Q: What does WC give for Mg2Pt [P6222] (+2% biaxial strain in the (10-10) plane)?
A: The density of states within about 0.4 eV of the Fermi level is 0.347 states/eV per atom.

Task: estimate the vdW-DF2 result for HfMoCN [P3m1].
Answer: density of states within about 0.2 eV of the Fermi level 0.341 states/eV per atom and mean Fermi velocity 3.962 10⁵ m/s

Task: estimate the DFT-PBE result for Cu2Te [Fm-3m].
Answer: volume 19.6 Å³ per atom

Task: estimate the optB88-vdW result for β-Si3N4 [P63/m] (at 9 GPa).
Answer: hole mass (harmonic mean over directions) 0.999 m_e

Q: What does DFT (LDA) give for Zr3CN2 [C2/m] (C2/m order with 50% unlike pairs)?
A: The density of states within about 0.4 eV of the Fermi level is 0.281 states/eV per atom.

Q: What does DFT-PBEsol give for Zn3In2GeO8 [Cm]?
A: The theoretical band gap is 0.79 eV.

Q: What does DFT (LDA) give for CoPtPd2Si4 [Pm] (+2% uniaxial strain along [010], other dimensions held)?
A: The density of states within about 0.2 eV of the Fermi level is 0.289 states/eV per atom.

Q: What does DFT (r2SCAN) give for Al8P3As5 [Amm2] (on the lattice of Ga8P3As5)?
A: The hole mass (harmonic mean over directions) is 0.332 m_e.

Q: What does PBE+D3(BJ) give for HfPtSe3Te [P3m1] (+2% biaxial strain in the (0001) plane)?
A: The volume is 24.2 Å³ per atom.

Q: What does BLYP give for HfOHCl [Pmm2]?
A: The volume is 15.4 Å³ per atom.

Q: What does mBJ give for Mg2CdZnS4 [I-42m] (-1.2% biaxial strain in the (001) plane)?
A: The theoretical band gap is 3.76 eV.

Task: estimate the DFT (r2SCAN) result for L12 Pt3Ag [Pm-3m] (+1.5% biaxial strain in the (110) plane) (remark: doubtful).
Answer: mean Fermi velocity 4.029 10⁵ m/s

Task: estimate the WC result for InGa3O6 [R3] (+2% biaxial strain in the (0001) plane).
Answer: electron effective mass 0.18 electron masses

Q: What does DFT-PBEsol give for LiInO2 [R-3m] (remark: doubtful)?
A: The hole mass (harmonic mean over directions) is 1.207 m_e.

Task: estimate the SevenNet-0 (machine-learned potential) result for HfZrVN3 [P3m1].
Answer: volume 10.8 Å³ per atom

Task: estimate the DFT-PBEsol result for K2CoSe2 [Ibam] (no spin).
Answer: volume 26.7 Å³ per atom

Task: estimate the DFT (LDA) result for SnGe6Pb [P3m1] (+0.75% biaxial strain in the (0001) plane).
Answer: lattice constant a 4.174 Å, lattice constant c 13.68 Å, density 6.128 g/cm³, mean distance to the nearest neighbour 2.514 Å, shortest distance from Sn to its first shell of neighbours 2.584 Å and longest distance from Sn to its first shell of neighbours 2.644 Å

Q: What does DFT (r2SCAN) give for Mg2ZrSiO6 [R3] (remark: doubtful)?
A: The hole mass (harmonic mean over directions) is 2.598 m_e.

Q: What does r2SCAN+D3(BJ) give for W3NbS4Te4 [Pm] (+2.4% biaxial strain in the (010) plane)?
A: The density of states within about 0.4 eV of the Fermi level is 0.316 states/eV per atom, the energy relative to the unstrained cell is 5.906 meV/atom and the mean in-plane stress, positive in tension is 1.748 GPa.

Task: estimate the DFT-PBE result for NbV [Pm-3m] (remark: doubtful).
Answer: magnetic moment 0.18 μB per atom

Q: What does DFT-PBEsol give for NiCo2CuAl2 [P-4m2]?
A: The magnetic moment is 0.50 μB per atom.

Q: What does DFT (r2SCAN) give for PtPdNi2Si4 [Pm]?
A: The density of states within about 0.2 eV of the Fermi level is 0.240 states/eV per atom.

Q: What does DFT-PBEsol give for zincblende HgO?
A: The volume is 17.7 Å³ per atom.
When HgO (Imm2) is measured, the volume is 16.13 Å³/atom (diffraction).

Task: estimate the DFT-PBEsol result for CdSrNF [R3m].
Answer: electron effective mass 0.27 electron masses